Calculated properties

Compound & Space group & System & Theory & Remark & Mean atomic volume [Å3/atom] & observed \\
\hline
AlIn$_5$As$_2$Sb$_4$ & P3m1, #156 & - & DFT-PBEsol & - & 31.5 & - \\
Be$_2$K$_2$PAs & P-6m2, #187 & - & N12 & - & 21.0 & - \\
GeSSe & Cc, #9 & - & MS1 & - & 27.2 & - \\
ordered Ba$_{0.8}$Ca$_{0.2}$Te & I4/mmm, #139 & - & DFT-HSE06 & - & 41.7 & - \\
ordered In$_{0.5}$Al$_{0.5}$N & Pmm2, #25 & - & DFT-r2SCAN & - & 12.8 & - \\
AlCuO$_2$ & I-42d, #122 & - & DFT-PBEsol & - & 10.8 & AlCuO2 (R-3m): volume = 10.04 Å³/atom (diffraction) \\
La2Pd2SnAs & P-6m2 & at 2 GPa & OFR2 & - & 23.1 & - \\
ZnSrO$_2$ & R-3m, #166 & - & DFT-PBEsol & - & 12.8 & ZnSrO2 (Pnma): volume = 13.90 Å³/atom (diffraction) \\
ZnBeSi$_2$Sb$_2$P$_2$ & C2, #5 & - & DFT-r2SCAN & - & 21.6 & - \\
ScRhZn4 & F-43m & - & DFT-PBEsol & - & 14.1 & - \\
ordered Al$_{0.5}$Ga$_{0.5}$P & P-4m2, #115 & 2 + 2 superlattice & DFT (LDA) & - & 20.1 & - \\
Nb3Zn2In & P4/mmm & - & r²SCAN-L & - & 17.2 & - \\
Ga$_3$B$_2$P$_3$Sb$_2$ & R3m, #160 & +0.5% biaxial strain in the (0001) plane & DFT-r2SCAN & - & 19.7 & - \\
Al$_3$W$_8$C & P422, #89 & - & BEEF-vdW & - & 14.6 & - \\
InGaPAs & P3m1 & -1.6% biaxial strain in the (10-10) plane & DFT-PBEsol & - & 23.5 & - \\
Mg2ScPb & P4/mmm & - & DFT-HSE06 & - & 22.5 & - \\
cubic spinel In$_2$CdO$_4$ & - & +1% uniaxial strain along [001] & PBE0 & - & 13.9 & unstrained In2CdO4 (Fd-3m): volume = 13.75 Å³/atom (diffraction) \\
CdMgSSe & P6$_3$mc, #186 & - & PET-OMat-S (machine-learned potential) & - & 26.4 & - \\
pyrite PtN$_2$ & - & - & DFT-r2SCAN & - & 9.3 & - \\
Ir3In & I4/mmm & - & rev-vdW-DF2 & - & 15.6 & - \\
SnGeSSe & Pmmn, #59 & at 0.5 GPa & DFT (LDA) & - & 22.0 & - \\
Lu$_2$SrS$_2$H$_4$ & I4/mmm, #139 & +1% uniaxial strain along [100] & r²SCAN+D3(BJ) & - & 14.4 & - \\
LaSrNO & R3m, #160 & - & vdW-DF2 & - & 19.4 & - \\
Pb2Sn2S3Te & Pmmm & - & DFT-r2SCAN & - & 27.6 & - \\
BiOsBa$_2$O$_6$ & R-3, #148 & - & r²SCAN+rVV10 & not the ground state & 15.2 & - \\
SnZrTiC & P-6m2, #187 & - & BEEF-vdW & - & 16.7 & - \\
3R-MoSSe & R3m & - & GFN1-xTB (tight binding) & doubtful: it relaxed to a cell whose proportions differ from the given one's by over 8% & 18.8 & - \\
MoCr7 & I4/mmm & -1% biaxial strain in the (001) plane & SCAN+rVV10 & - & 11.5 & - \\
Sc4GaN5 & I4/m & - & r²SCAN+rVV10 & - & 11.0 & - \\
TaKO$_3$ & R-3, #148 & - & DFT (LDA) & - & 14.4 & TaKO3 (Pm-3m): volume = 12.69 Å³/atom (298 K, diffraction) \\
Al$_2$CuCo$_3$ & P4mm, #99 & -3% biaxial strain in the (001) plane & DFT-HSE06 & doubtful: the cell isn't fully relaxed & 12.4 & - \\
PdV & Pmma, #51 & - & PET-OMAD-S (machine-learned potential) & - & 13.6 & - \\